formula; space group; system; method; remark; calculated band gap Eg [eV]; expt.
Cu2Au2SnPbO4; C2; -; DFT-HSE06; -; 1.5; -
ordered Mg0.5Zn0.5Se; P3m1, no. 156; uniaxial strain ∥ [0001]: -1%; B1WC; -; 2.6; -
Ca3SeC3; P-6m2; -1.5% uniaxial strain along [0001]; DFT-PBEsol; -; 1.1; -
Al2InN3; P-3m1, no. 164; -; rMS-RPBEl; -; 2.7; -
Na4ZnAs2; R-3m; -; DD-RSH-CAM; -; 1.6; -
Mo4NbSi; Amm2, no. 38; uniaxial strain ∥ [001]: +1%; BEEF-vdW; -; 0.0; -
ordered In0.5Al0.5Sb; P3m1, no. 156; -; N12; -; 0.4; -
ZrYAs; I4/mmm, no. 139; -; DFT-HSE06; -; 0.0; -
CuIrTi; Cmcm, no. 63; with the lattice vectors of TiCoCu; BEEF-vdW; -; 0.0; -
C54-TiSi2; -; uniaxial strain ∥ [100]: -2.4%; rSCAN; -; 0.0; unstrained TiSi2 (face-centred orthorhombic, Fddd): band gap = 0 eV (a metal, no gap)
Ga2CuLiSe4; I-4, no. 82; -; HISS; -; 2.6; -
V2MgO6; C2/m, no. 12; -; DFT-HSE06; -; 4.1; -
ordered Cd0.75Zn0.25Te; R3m, no. 160; -; DFT-HSE06; -; 1.5; -
BiMoN3; Cmcm; -3% biaxial strain in the (001) plane; DFT-HSE06; -; 0.9; -
AlIr; P3m1, no. 156; -; DFT-HSE06; -; 0.0; -
Al2PdAgTa2; C2/m, no. 12; with the lattice vectors of Ta2CuPdAl2; DFT-HSE06; -; 0.0; -
InNa2I3; Immm, no. 71; -; PBEsol0; -; 3.5; -
In4NAs3; P3m1, no. 156; with the lattice vectors of In4NP3; DFT-r2SCAN; -; 0.0; -
ordered SnSe0.5S0.5; Cm, no. 8; -; WC; -; 0.7; -
CdGeO3; R-3c, no. 167; -; DFT-r2SCAN; -; 1.8; -
BiZn4CsAs2; P4/mmm, no. 123; at 1 GPa; SCAN; -; 0.0; -
Zn2Be2Se3S; Cm, no. 8; -; DFT-HSE06; -; 3.5; -
wolframite-type TaScO4; -; uniaxial strain ∥ [010]: -2%; DFT (LDA); -; 4.1; -
TcBa2H7; Cm, no. 8; -; DFT-r2SCAN; -; 1.8; -
wurtzite CdS; P63mc; -; SCAN; -; 1.5; band gap = 2.42 eV (hexagonal)
Y6C3Se2S; C2/m, no. 12; at 1.5 GPa; DFT-r2SCAN; doubtful: the gap is so narrow that the bands may be crossed or inverted; 0.1; -
PdRb2SSe; Imm2, no. 44; -; r²SCAN0; -; 2.9; -
PbGe; P63mc, no. 186; with the lattice vectors of SnGe; BLYP; -; 0.0; -
cubic antiperovskite Ca3GeO; Pm-3m, no. 221; uniaxial strain ∥ [001]: +1.5%, transverse dimensions constant; DFT-HSE06; -; 0.4; unstrained Ca3GeO (Imma): band gap = 0.8 eV (powder, diffuse reflectance)
Ti2ZrS2Se4; P3m1, no. 156; with the lattice vectors of ZrSn2S2Se4; mTASK; -; 0.8; -
Al4Ni5Ti; P4/mmm, no. 123; with the lattice vectors of ScNi5Al4; HISS+SOC; -; 0.0; -
ilmenite-type ZnGeO3; R-3; -; DFT-HSE06; -; 4.4; -